crystal & space group & system & measured & functional & remark & result \\
\hline
orthorhombic Al$_{2}$BP$_{3}$ (100) surface & #44 & 7.2 Å film & - & HSE06 & - & mean distance to the closest neighbouring atom 2.088 Å; slab thickness between the outermost nuclei 5.823 Å; shortest nearest-neighbor distance 1.926 Å \\
PbO2 & Pnma & (001) surface, 8.5 Å film & - & PBEsol & doubtful: the cells may differ in a second way, such as a distortion that only some of them made, so their differences needn't come from the stated change & IP 7.99 eV \\
ZrIrAs & Imm2 & (100) surface, 4.1 Å film & - & PBEsol & - & E$_{surf}$ 1.81 J/m² \\
monoclinic ordered Sc$_{2}$S$_{2.5}$Se$_{0.5}$ (010) surface & #12 & 3.7 Å film & - & HSE06 & - & E$_{surf}$ 0.60 J/m² \\
orthorhombic EuMgAl$_{3}$ & #22 & - & - & SCAN+rVV10 & - & net magnetization 1.41 μB/atom \\
orthorhombic BaHfSe$_{3}$ (010) surface & #63 & 10.7 Å film & - & HLE16 & - & IP 5.47 eV \\
monoclinic Ga$_{6}$S$_{6}$Te$_{2}$Se & #12 & - & - & rev-vdW-DF2 & - & average bond length from Te to its 6 closest atoms 2.924 Å; average bond length from Se to its 6 closest atoms 2.889 Å \\
tetragonal Pt$_{5}$Ni$_{4}$Cu (110) surface & #123 & 5.7 Å film & - & HSE06 & - & calculated band gap 0.00 eV \\
tetragonal Ir$_{5}$Rh$_{4}$ (100) surface & #139 & 12.1 Å film & - & r2SCAN+SOC & - & electronic density of states near the Fermi level (within about 0.2 eV) 1.199 states/eV per atom \\
C40 molybdenum disilicide & - & point defect Hf$_\text{Mo}$, 1 in 9 & - & M05-2X & - & calculated largest eigenvalue gap in the neighborhood of the Fermi level 1.373 eV; calculated E$_{gap}$ (HOMO-LUMO) 1.373 eV \\
trigonal Ag$_{3}$In$_{4}$Sn & #156 & point defect Cd$_\text{In}$ (next to 3 Ag and 9 In), 1 in 16 & - & PBEsol & doubtful & electronic density of states near the Fermi level (within about 0.4 eV) 0.358 states/eV per atom \\
tetragonal TaRu$_{2}$Ge (100) surface & #139 & 10.3 Å film & - & BEEF-vdW & doubtful: it includes the strain energy of another functional's geometry & E$_{surf}$ 2.22 J/m² \\
trigonal Cu$_{4}$Al & #164 & - & - & PBEsol & - & atomic volume 12.0 Å³ per atom \\
tetragonal Hf$_{2}$Zr$_{3}$C$_{2}$N$_{3}$ (110) surface & #139 & 9.2 Å film & - & HSE06 & doubtful: it includes the strain energy of another functional's geometry & E$_{surf}$ 1.59 J/m² \\
orthorhombic Y$_{8}$ON$_{3}$ & #21 & - & - & LDA & - & calculated band gap 0.00 eV \\
cubic Ba$_{2}$Ir$_{3}$O$_{9}$ & #197 & point defect P$_\text{O}$ (site 2 of 2), 1 in 18 & - & HSE06 & - & electronic density of states near the Fermi level (within about 0.4 eV) 0.238 states/eV per atom \\
Nb4Ru & C2/m & - & - & r2SCAN & - & a-axis lattice constant 13.11 Å; lattice constant b 4.497 Å; c 2.913 Å; density 9.232 g/cc; mean distance to the closest neighbouring atom 2.715 Å; conventional unit-cell parameter β 98.04 deg \\
Zn2GeO4 & I41/amd & In substituting for Ge, 1 in 4 & - & PBEsol & doubtful: the moment doesn't fit the electron count, so bands are partly filled on this k-mesh & total spin moment per cell 0.854 Bohr magnetons; highest spin magnetic moment among all atomic sites 0.089 Bohr magnetons \\
rhombohedral Mo$_{2}$GaC (11$\bar{2}$0) surface & #160 & 9.0 Å film & bulk Mo2GaC (P63/mmc): band gap = 0 eV (a metal, no gap) & r2SCAN & - & calculated band gap 0.00 eV \\
hexagonal Mg$_{4}$In$_{3}$ & #176 & - & - & r2SCAN & - & atomic volume 23.0 Å³ per atom \\
trigonal AcCuTeO$_{6}$ & #149 & - & - & PBEsol & - & highest spin magnetic moment among all atomic sites 0.930 Bohr magnetons \\
orthorhombic Mg$_{2}$AgAuO$_{4}$ & #65 & - & - & SevenNet-0 (machine-learned potential) & - & isotropic aggregate V$_{S}$ 2.224 km/s; Debye temperature (elastic) 320.9 K \\
orthorhombic Pt$_{6}$Ni$_{5}$Zn & #71 & - & - & PET-OMat-S (machine-learned potential) & - & enthalpy of formation -0.17 eV/atom \\
tetragonal Hf$_{4}$CN (110) surface & #109 & 10.7 Å film & - & optB88-vdW & - & electronic density of states near the Fermi level (within about 0.2 eV) 0.685 states/eV per atom \\